magnesium iron oxide MgFe₂O₄ (Fd-3m, no. 227)
functional: MACE-MPA-0 (machine-learned potential)
remark: not the ground state
V/N: 11.4 Å3/atom
experiment: volume = 10.43 Å³/atom (diffraction)

Sn4Ge2SeTe5 (P3m1), -1.5% biaxial strain in the (0001) plane
functional: SevenNet-0 (machine-learned potential)
elastic strain energy: 2.159 meV atom⁻¹
half-trace of the in-plane stress tensor (compression negative): -0.767 GPa

HfSSe (P3m1, no. 156)
functional: LDA
V/N: 22.0 Å3/atom

RuNi₂Sn intermetallic (Fm-3m, no. 225)
functional: RPBE
theoretical E_gap: 0.00 eV

BAlN₂ (P3m1, no. 156)
functional: PBEsol
energy per atom referenced to the C2 structure: 106.8 meV atom⁻¹

VSn₂S₄Se₂ (P3m1, no. 156)
functional: optB86b-vdW
net spin moment: 0.11 μB per atom

copper scandium gallium oxide Cu₂ScGaO₄ (P-3m1, no. 164)
functional: PBE+U
mh* (harmonic average over directions): 2.598 m₀

W2MoReSe8 (Pm), +2.4% uniaxial strain along [100]
functional: optB88-vdW
N(E) within ~0.4 eV of EF: 0.328 states/eV per atom
elastic strain energy: 6.167 meV atom⁻¹
applied uniaxial stress (σ > 0 for tension): 3.857 GPa